DFT results

formula, symmetry, case, functional, remark, highest zone-center phonon frequency [cm-1], experiment
CdCsP, P4/nmm, -, DFT (PBEsol), without LO-TO splitting, 248, -
orthorhombic LaYO3, Pnma, -2.4% biaxial strain in the (001) plane, r2SCAN meta-GGA, without LO-TO splitting, 630, -
CaS2O6, R3, -, rVV10, without LO-TO splitting, 1141, -
PbGeSTe, Cm, -, PET-MAD-S 1.6 (machine-learned potential), without LO-TO splitting, 265, -
TaGe2, P6222, at 20 GPa, HSE06 hybrid DFT, without LO-TO splitting, 294, -
Al2ZnSe4, P-42m, uniaxial strain ε = +1.5% along [110], DFT (PBEsol), without LO-TO splitting, 398, -
ordered LaZr0.5Ti0.5Ge, Immm, -, r2SCAN meta-GGA, without LO-TO splitting, 218, -
ordered AgIn0.5Ga0.5, P4/mmm, -, DFT (PBEsol), without LO-TO splitting, 146, -
γ-GaSe, R3m, -, r2SCAN+D3(BJ), without LO-TO splitting, 313, "highest zone-centre phonon 307.4 cm⁻¹ (γ, single crystal, 298 K, A1 mode, Raman scattering)"
Cd4SnSe5, Imm2, -, MACE-MPA-0+D3(BJ) (machine-learned potential), without LO-TO splitting, 184, -
NaBrF2, P63/mmc, on the lattice of NaClF2, r2SCAN meta-GGA, without LO-TO splitting, 550, -
AgK3C4N4, R3c, -, DFT (PBEsol), without LO-TO splitting, 2106, -
LuVO4, Cmcm, -, r2SCAN+D3(BJ)-ATM, without LO-TO splitting, 949, "LuVO4 (I41/amd): highest zone-centre phonon 900 cm⁻¹ (single crystal, polarized micro-Raman spectroscopy)"
BiSbAlS4Br, Cm, "ε_biax = -2.4% in the (001) plane, all other strains zero", rVV10, without LO-TO splitting, 328, -
CuCo2Ti2, Immm, cell parameters taken from Ti2Co2Al, r2SCAN meta-GGA, without LO-TO splitting, 305, -
ordered Mg0.2Cd0.8Te, I-4m2, biaxially strained by -3% in the (001) plane, HSE06 hybrid DFT, without LO-TO splitting, 284, -
ZnFr4As2, R-3m, -, HSE06 hybrid DFT, without LO-TO splitting, 312, -
PbGe6Si, P3m1, -, r2SCAN meta-GGA, without LO-TO splitting, 361, -
Zn4BeSeTe4, Imm2, biaxially strained by +0.5% in the (100) plane, r2SCAN meta-GGA, without LO-TO splitting, 461, -
AlAuInSc, Pmmm, -, PET-MAD-S 1.6 (machine-learned potential), without LO-TO splitting, 282, -
Nb2VC3, P-3m1, -, DFT (PBEsol), without LO-TO splitting, 651, -
NbCu4, I4/m, -, PET-OMat-S (machine-learned potential), without LO-TO splitting, 237, -
Pb3GeO8, R-3, -, PET-OMat-S (machine-learned potential), without LO-TO splitting, 585, -
Fe3Ge, Fm-3m, -, r2SCAN meta-GGA, without LO-TO splitting, 282, -
ordered Si0.25Ge0.75, R3m, biaxially strained by +3% in the (0001) plane, GFN1-xTB (tight binding), without LO-TO splitting, 312, -
B2CSe, I-42d, -, MACE-MPA-0 (machine-learned potential), without LO-TO splitting, 753, -
h-BN, P63/mmc, +1.2% biaxial strain in the (0001) plane, rev-vdW-DF2, without LO-TO splitting, 1279, "unstrained BN (hexagonal, AA' stacking, P63/mmc): highest zone-centre phonon 1367 cm⁻¹ (infrared spectroscopy)"
Ga7Sb5As2, R3m, P = 4 GPa, r2SCAN meta-GGA, without LO-TO splitting, 273, -
ordered Sc0.5Al0.5YN2, I-4, -, DFT (PBEsol), without LO-TO splitting, 623, -
ZnSr2O2ClBr, I4mm, -, r2SCAN+D3(BJ), without LO-TO splitting, 501, -
Mg2Zn2OTe3, Cm, -, MACE-MPA-0 (machine-learned potential), without LO-TO splitting, 547, -
Zr2CrN, R-3m, -, DFT (PBEsol), without LO-TO splitting, 505, -